DFT results

When Zr3IrRh2Zn3 (P31m) is calculated with DFT-r2SCAN, the lattice constant a is 7.235 Å and the lattice constant c is 3.322 Å.
When Si(Ga) (site 1 of 3) in La2Pd3InGa4 (C222) (substituted fraction x = 1/12) is calculated with DFT-PBEsol, the lattice constant a is 6.093 Å, the lattice constant b is 6.120 Å, the lattice constant c is 10.61 Å, the mean distance from the doped site to its 4 nearest neighbours is 2.439 Å and the change in volume per atom is -0.454 %.
When Si(Sb) (site 3 of 3) in ScGeSb3Te7 (P3m1) (substituted fraction x = 1/9) is calculated with r2SCAN+rVV10, the lattice constant a is 4.206 Å, the lattice constant c is 24.02 Å, the mean distance from the doped site to its 6 nearest neighbours is 2.880 Å and the change in volume per atom is -1.725 %.
We ran DFT-r2SCAN on Zn(Ga) (site 4 of 4) in HgGa4Sb4Se (R3m) (substituted fraction x = 1/16) and found that its lattice constant a is 4.329 Å, its lattice constant c is 53.34 Å, its mean distance from the doped site to its 4 nearest neighbours is 2.619 Å and its change in volume per atom is -0.313 %.
Measurements on Ba2TiOF6 (Cc) find a = 11.446, b = 9.304, c = 7.252 Å (diffraction structure refinement, on the paper's own axes). We ran DFT-PBEsol on Ba2TiOF6 (Cc) and found that its lattice constant a is 11.38 Å, its lattice constant b is 9.268 Å and its lattice constant c is 7.193 Å.
When a (001)-oriented slab of Ru2Co3 (slab thickness ca. 13 Å, Miller indices {110} referred to the underlying cubic lattice) is calculated with DFT-PBEsol, the lattice constant a is 2.587 Å, the lattice constant b is 3.576 Å, the mean distance to the nearest neighbour is 2.420 Å and the height between the outermost atoms is 11.02 Å.
When Zr(Sc) in a sheet of ScOBr (substituted fraction x = 1/8) is calculated with DFT-HSE06, the lattice constant a is 3.565 Å, the lattice constant b is 3.976 Å, the height between the outermost atoms is 5.870 Å, the mean distance from the doped site to its 4 nearest neighbours is 2.195 Å and the change in area per atom is 1.037 %.
We ran DFT-HSE06 on Hg(Al) (site 3 of 3) in Sc2InAl3N6 (Pmm2) (substituted fraction x = 1/12) and found that its lattice constant a is 3.037 Å, its lattice constant b is 4.511 Å, its lattice constant c is 9.084 Å, its mean distance from the doped site to its 6 nearest neighbours is 2.301 Å and its change in volume per atom is 3.562 %.
We ran DFT-r2SCAN on Ag(Mg) in Mg4Bi3 (I-43d) (doped with 12.5% silver) and found that its lattice constant a is 8.971 Å, its mean distance from the doped site to its 9 nearest neighbours is 3.139 Å and its change in volume per atom is -0.706 %.
We ran DFT-HSE06 on Co(Zn) in ZnGa2O4 spinel (substituted fraction x = 1/4) and found that its lattice constant a is 8.339 Å, its mean distance from the doped site to its 4 nearest neighbours is 1.981 Å and its change in volume per atom is 0.110 %.
We ran DFT-r2SCAN on NiAgCu2Al6 (Cm) and found that its lattice constant a is 12.25 Å, its lattice constant b is 4.122 Å and its lattice constant c is 7.257 Å.
We ran DFT-PBEsol on S(C) in PuNiC2 (Amm2) (doped with 25% sulfur) and found that its lattice constant a is 3.520 Å, its lattice constant b is 4.661 Å, its lattice constant c is 6.488 Å, its mean distance from the doped site to its nearest neighbour is 1.756 Å and its change in volume per atom is 10.41 %.
In the lab, Pd2OCl2 (I41/amd) shows a = 6.313, c = 9.872 Å (cell quoted from ICSD 61333). We ran DFT-r2SCAN on Pd2OCl2 (I41/amd) and found that its lattice constant a is 6.368 Å, its lattice constant c is 9.885 Å, its density is 4.967 g/cm³, its mean distance to the nearest neighbour is 2.144 Å and its mean distance from Pd to its 2 nearest neighbours is 2.015 Å.
We ran DFT-r2SCAN on Nb(In) in Ni3Sn-type Ti3In (substituted fraction x = 1/6) and found that its lattice constant a is 5.895 Å, its lattice constant c is 4.777 Å, its mean distance from the doped site to its 12 nearest neighbours is 2.903 Å and its change in volume per atom is -0.015 %.
When Bi2Te3 (R-3m) is measured, a = 4.383, c = 30.487 Å (hexagonal) and the density is 7.73 g/cm³ (tetradymite). We ran r2SCAN+D3(BJ) on rhombohedral Bi2Te3 (R-3m) and found that its lattice constant a is 4.393 Å, its lattice constant c is 31.39 Å, its density is 7.605 g/cm³, its mean distance to the nearest neighbour is 3.100 Å and its mean spacing of the layers is 10.46 Å.
We ran DFT-PBEsol on Si(Ge) in Mn2FeGeN (I4/mcm) (substituted fraction x = 1/8) and found that its lattice constant a is 5.190 Å, its lattice constant c is 7.464 Å, its mean distance from the doped site to its 8 nearest neighbours is 2.447 Å and its change in volume per atom is -0.559 %.
When Zr(Au) in L12 AuCu3 (substituted fraction x = 1/8) is calculated with DFT-r2SCAN, the lattice constant a is 3.749 Å, the mean distance from the doped site to its 12 nearest neighbours is 2.677 Å and the change in volume per atom is 1.027 %.
When Pt3S4Te2 (C2/m) is calculated with r2SCAN+D3(BJ), the lattice constant a is 6.373 Å, the lattice constant b is 11.08 Å and the lattice constant c is 5.594 Å.
When Ag3Zn3Ga2 (C2/m) is calculated with DFT-r2SCAN, the lattice constant a is 17.36 Å, the lattice constant b is 3.459 Å, the lattice constant c is 4.328 Å, the density is 8.432 g/cm³, the mean distance to the nearest neighbour is 2.628 Å and the β of the conventional cell is 92.82 °.
We ran DFT-r2SCAN on SrZrCu10 (Pmmm) and found that its lattice constant a is 4.004 Å, its lattice constant b is 5.028 Å and its lattice constant c is 8.720 Å.
When Cd(In) (next to 4 In and 2 Se) in In2Se (C2/m) (substituted fraction x = 1/16) is calculated with DFT-PBEsol, the lattice constant a is 12.05 Å, the lattice constant b is 4.221 Å, the lattice constant c is 7.931 Å, the mean distance from the doped site to its 6 nearest neighbours is 2.976 Å and the change in volume per atom is -0.178 %.
When HfGeSe (P4/nmm) is measured, a = 3.69, c = 8.2 Å. When HfGeSe (P4/nmm) is calculated with DFT-r2SCAN, the lattice constant a is 3.714 Å and the lattice constant c is 8.194 Å.
When O(As) (next to 1 Ga and 3 In) in In2GaAlAs4 (Pm) (substituted fraction x = 1/16) is calculated with DFT-r2SCAN, the lattice constant a is 6.807 Å, the lattice constant b is 4.101 Å, the lattice constant c is 7.093 Å, the mean distance from the doped site to its 4 nearest neighbours is 2.227 Å and the change in volume per atom is -3.231 %.
We ran DFT-r2SCAN on La2CoSi (R3m) and found that its lattice constant a is 4.084 Å and its lattice constant c is 23.33 Å.
When CrIr3 (P63/mmc) is calculated with DFT-r2SCAN, the lattice constant a is 5.411 Å, the lattice constant c is 4.314 Å, the density is 19.08 g/cm³, the mean distance to the nearest neighbour is 2.656 Å and the mean distance from Cr to its 12 nearest neighbours is 2.681 Å.
We ran DFT-r2SCAN on In(Sn) (next to 2 Ge and 2 Si) in Sn2GeSi9 (P1) (substituted fraction x = 1/4) and found that its lattice constant a is 3.930 Å, its lattice constant b is 6.959 Å, its lattice constant c is 10.60 Å, its mean distance from the doped site to its 4 nearest neighbours is 2.569 Å and its change in volume per atom is -0.147 %.
We ran DFT-r2SCAN on Fe(Pt) in RhPtCu2 (Cm) (substituted fraction x = 1/9) and found that its lattice constant a is 4.623 Å, its lattice constant b is 2.668 Å, its lattice constant c is 8.694 Å, its mean distance from the doped site to its 12 nearest neighbours is 2.644 Å and its change in volume per atom is -0.563 %.
When Y8GaSb3Te4 (R-3m) is calculated with DFT-r2SCAN, the lattice constant a is 8.720 Å and the lattice constant c is 21.43 Å.
We ran DFT-r2SCAN on RhNi5In3Sn3 (Pmm2) and found that its lattice constant a is 4.383 Å, its lattice constant b is 5.230 Å and its lattice constant c is 9.126 Å.
When LaY2Ir7Cu2 (C2/m) is calculated with DFT-r2SCAN, the lattice constant a is 9.230 Å, the lattice constant b is 5.330 Å and the lattice constant c is 8.970 Å.
When LaPtAuGa2 (Cmme) is calculated with DFT-PBEsol, the lattice constant a is 6.182 Å, the lattice constant b is 6.191 Å and the lattice constant c is 10.32 Å.
We ran r2SCAN+rVV10 on Ti2ZrMoSe8 (C2/m) and found that its lattice constant a is 12.30 Å, its lattice constant b is 7.166 Å, its lattice constant c is 6.200 Å, its density is 5.559 g/cm³, its mean distance to the nearest neighbour is 2.569 Å and its β of the conventional cell is 90.22 °.